DFT results

With SOGGA, we obtain for KAlS2 in R-3m a minimum optical phonon frequency ω_min at the Γ point (imaginary modes negative) of 117.6 1/cm, a mean electronic dielectric constant ε∞ of 5.180, a direction-averaged n(0) of 2.276 and a double refraction (ne − no) of -0.208.

Calculations on anti-K2NiF4-type Ca4Bi2O with r²SCAN (remark: without LO-TO splitting) yield an ω_max(Γ) of 316 1/cm.

With r²SCAN, we obtain for Cs2Be2Br3Cl3 in P1 a formation energy from the elements of -1.8 eV/atom.

With LDA, we obtain for YGe2NbO8 in I-4 (remark: doubtful: it includes the strain energy of another functional's geometry) a formation energy from the elements of -2.7 eV/atom.

Calculations on VTl2F4 in I4/mmm with PBEsol yield a minimum optical phonon frequency ω_min at the Γ point (imaginary modes negative) of 29.92 1/cm.

Calculations on Ga4Ge2TeSe in I-4 with HSE06 yield a calculated energy band gap of 0.9 eV.

Calculations on LiScAuTl in F-43m with PBEsol yield a VRH Poisson's ratio of 0.296, a vL (polycrystal) of 3.712 km s⁻¹, a transverse acoustic velocity vT in polycrystalline form of 1.998 km s⁻¹ and a Debye temperature (elastic) of 253.2 K.

Calculations on ZnGa2SiN4 in I-42m with r2SCAN+D3(BJ) yield a minimum optical phonon frequency ω_min at the Γ point (imaginary modes negative) of 188.3 1/cm, a mean electronic dielectric constant ε∞ of 5.094, a direction-averaged n(0) of 2.257 and a double refraction (ne − no) of -0.013.

With MACE-MPA-0 (machine-learned potential), we obtain for LaPt2Sn2 in I4/mmm a volume per atom of 23 Å³/atom.

Calculations on Hf2TiMnAl3 in P6mm with PBEsol yield a minimum optical phonon frequency ω_min at the Γ point (imaginary modes negative) of 117.4 1/cm.

With HSE06+BSE, we obtain for ScNbO4 in I4_1/amd a real part of the complex refractive index at 589 nm with excitonic effects of 2.219.

Calculations on Cd6ZnTe7 in R3m with PET-OMat-S (machine-learned potential) yield a formation energy from the elements of -0.5 eV/atom.

Calculations on CrNi3S4 in P-43m with r²SCAN yield a formation energy from the elements of -0.6 eV/atom.

Calculations on PdPtAuCu2 in Cm (at 10 GPa) with vdW-DF3-opt1 yield a volume per atom of 13 Å³/atom.

Calculations on InTaO4 in Cmmm with PBEsol yield a volume per atom of 12 Å³/atom. Experiment gives InTaO4 (P2/c) a volume of 11.98 Å³/atom (diffraction).

Calculations on In3AlN3Sb in R3m with MACE-MPA-0 (machine-learned potential) yield a minimum optical phonon frequency ω_min at the Γ point (imaginary modes negative) of 29.09 1/cm.

Calculations on EuSrSb2As2 in Pm with PBEsol yield a density of states within about 0.2 eV of the Fermi energy of 0.737 states/eV per atom and a maximum local spin moment of 6.694 μ_B.

With LDA, we obtain for In3Al3NP5 in P3m1 a volume per atom of 21 Å³/atom.

Calculations on V2SiSb3 in P-4m2 with r²SCAN yield a density of states within about 0.2 eV of the Fermi energy of 0.474 states/eV per atom, an isotropically averaged Drude plasma energy of 2.319 eV, a free-carrier plasma energy in the ab plane of 2.509 eV, a bare c-axis plasma frequency ωp,c of 1.880 eV, a directionally averaged resistivity–mean free path product of 29.20 10⁻¹⁶ Ω m² and a ρ0λ within the basal plane of 24.47 10⁻¹⁶ Ω m².

Calculations on In5Ga2P5As2 in R3m (at 3 GPa) with HSE06 yield a unit-cell edge length a of 4.072 Å, a length of lattice vector c of 70.07 Å, a ρ_calc of 5.043 g cm⁻³, an average distance from each atom to its closest neighbor of 2.456 Å, a distance from phosphorus to the closest atom in its first coordination shell of 2.338 Å and a maximum distance from P to its first-shell neighbors of 2.529 Å.

With PET-OMat-S (machine-learned potential), we obtain for Ti6SnTe2 in P-62m a minimum optical phonon frequency ω_min at the Γ point (imaginary modes negative) of 74.57 1/cm.

Calculations on ZrNb3Pd4Ga4 in Cm with PET-OMat-S (machine-learned potential) yield a formation energy from the elements of -0.5 eV/atom.

Calculations on MgCdCo2O4 in R3m with WC (remark: not the ground state) yield a magnetic moment of 0.8 μB/atom.

Calculations on Ru2Rh in P6_3/mmc with r²SCAN yield a bulk resistivity at room temperature of 9 μΩ-cm.